DFT results

Compound; Symmetry; System; Method; Result; lab value
La3N3O4Ti2; I-4m2; -; PBE; formation energy per atom -2.5 eV per atom; -
hexagonal Rb3Sb; P6_3/mmc; -1.5% uniaxial strain along [1-100]; MACE-MPA-0 (machine-learned potential); lowest zone-center optical phonon frequency (negative if imaginary) 27.73 1/cm; -
Co4Fe2PbSi; R-3m; -; r2SCAN+rVV10; net magnetic moment μ 1.4 Bohr magnetons per atom; -
Ga2B2AsSb3; Pm; -; r2SCAN; average of the 4 shortest interatomic distances from the B site 2.351 Å; -
Cu3Au-type TiZn3; -; -; r2SCAN; atomic volume 15 A^3/atom; volume = 15.20 Å³/atom (diffraction)
O6Pb2ScTa; Pmm2; -; MACE-MPA-0 (machine-learned potential); atomic volume 14 A^3/atom; -
Be2ZnH6; C222; -; PBEsol; atomic volume 10 A^3/atom; -
NiPdPt2Si4; Pm; -1.2% biaxial strain in the (100) plane; MACE-MPA-0 (machine-learned potential); atomic volume 14 A^3/atom; -